Within r²SCAN, Na₂SiSn [C2/c] is found to have a formation energy of -0.12 eV atom⁻¹.
Within r²SCAN, O₆ScSr₂Ta [I4/m] is found to have a formation energy of -3.50 eV atom⁻¹.
MnInO₃ (indium manganite) [P6₃/mmc] was studied in PBEsol+DMFT at 600 K, paramagnetic, where its largest instantaneous local magnetic moment along one axis from DMFT equals 3.95 μB, its largest dynamically screened local magnetic moment along a single axis in the paramagnetic phase (DMFT) equals 3.9 μB and its paramagnetic DFT+DMFT gap equals 1.2 eV.
CsAuO [Cmcm] was studied in r2SCAN+rVV10, where its formation energy equals -0.88 eV atom⁻¹.
Within r²SCAN, F₁₂Lu₃Sb [P3m1] is found to have a magnetic moment of 0.00 μB/atom.
Within r²SCAN, Ag₃CsO₄ [P4/mmm] (spin-paired calculation) is found to have a G of 17 GPa and a Young's modulus of 44 GPa.
Ag₃Cl₈Co [R-3] was studied in r2SCAN+U, where its formation energy equals -0.63 eV atom⁻¹.
Within GGA-PBE, Al₂Ni₃Y [P6/mmm] is found to have a formation energy of -0.62 eV atom⁻¹.
Within r²SCAN, AuBa₂O₄Sc [P4/mmm] is found to have a volume of 17.7 A^3/atom.
Within r²SCAN, ReV₅W₂ [P4/mmm] is found to have a G of 60.7 GPa and a Young's modulus of 169 GPa.
NaV2F6 [P4/n] was studied in PBE+U, where its largest atomic magnetic moment equals 2.16 μB, its spontaneous magnetization equals 0.46 T and its ferromagnetic stabilization energy relative to the lowest competing magnetic order equals 1 meV per magnetic atom.
Within r²SCAN, O₄PaY [C2/m] is found to have a theoretical electronic band gap of 3.45 eV.
Within G0W0@r2SCAN, before the exciton, AlB₃CaO₇ [Cmme] is found to have a theoretical G₀W₀ quasiparticle gap (excitonic effects neglected) of 8.80 eV.
Within r²SCAN, Mg₄NiS₅ [P-3m1] is found to have a volume of 16.9 A^3/atom.
CuO (copper(II) oxide) [P4₂/m] was studied in r²SCAN, where its crystal density equals 6.61 g/cm3 and its D(EF) equals 0.08 per eV per atom. In the lab, CuO (C2/c) shows a density of 6.4 g/cm³ (293 to 298 K).
Within r²SCAN, Fe₅Zr [F-43m] is found to have a theoretical electronic band gap of 0.00 eV.
LiP₃Ru [P6₃/mmc] was studied in r²SCAN, where its crystal density equals 4.27 g/cm3, its energy relative to competing phases equals 283 meV atom⁻¹ and its crystal binding energy relative to isolated atoms equals 4.00 eV atom⁻¹.
Within r²SCAN, CaNiSb [F-43m] is found to have a width of the central 80% of the occupied Ni d states of 1.92 eV.
Be3SiB2 [P-4m2] was studied in r²SCAN, where its volume equals 8.6 A^3/atom.
Within r2SCAN+rVV10, B₇Co₄Ta₇Te₂ [Cm] is found to have a volume of 13.1 A^3/atom.
Li₃NbO₄ (lithium orthoniobate) [P2/c] (compare: structure) was studied in GGA-PBE, where its PBE-optimized volume equals 9.56 A^3/atom and its PBE formation energy equals -2.422 eV atom⁻¹. As measured, Li3NbO4 (C2/m) has a volume of 9.48 Å³/atom (300 K, diffraction).
Within HSE, FeO₃V [R-3] is found to have a largest atomic magnetic moment of 3.93 μB, a spontaneous magnetization of 0.70 T and a ferromagnetic stabilization energy relative to the lowest competing magnetic order of -152 meV per magnetic atom. Experimentally, FeO3V (phase not stated) has a saturation moment per atom of 0.03 μB (4.2 K, at 11 kG, weak net moment, vibrating coil magnetometer).
quadruple perovskite CaCu₃Fe₄O₁₂ [Im-3] (element: Cu) was studied in PBEsol, harmonic, where its 1D u_rms (Cu, 298 K, PBEsol) equals 0.060 Å.
wurtzite MnO [P63mc] was studied in PBE0, where its volume equals 13.2 A^3/atom. Experimentally, MnO (P63mc) has a volume of 13.26 Å³/atom (diffraction).
Within r2SCAN+rVV10, Tl2AgVS4 [C2/c] is found to have a formation energy of -0.66 eV atom⁻¹.
BrITl [I4/mmm] was studied in r2SCAN+rVV10, where its magnetic moment equals 0.00 μB/atom.
C15 LaMg₂ was studied in r²SCAN, where its volume equals 28.3 A^3/atom. In the lab, LaMg2 (Fd-3m) shows a volume of 28.49 Å³/atom (295 K, diffraction).
NiPdF6 [R-3] was studied in r²SCAN, where its crystal density equals 4.98 g/cm3, its energy relative to competing phases equals -71 meV atom⁻¹ and its crystal binding energy relative to isolated atoms equals 3.54 eV atom⁻¹.
Within r2SCAN+rVV10, rock-salt cadmium selenide is found to have a modulus of volume elasticity of 74 GPa, a G of 36 GPa and a Young's modulus of 92 GPa. When it is measured, the bulk modulus is 74 GPa (6-coordinate, high-pressure phase). When CdSe (P63mc) is measured, the shear modulus is 15.3 GPa and the Young's modulus is 42 GPa.
Within GGA-PBE, Hf₂Rh₃Si₂ [Pbam] is found to have a G of 92.1 GPa and a Young's modulus of 239 GPa.
Within r2SCAN+U, F₁₅Sc₃V₂ [Amm2] is found to have a formation energy of -3.82 eV atom⁻¹.
NaNbS2 [P63/mmc] was studied in HSEsol, where its magnetic moment equals 0.00 μB/atom.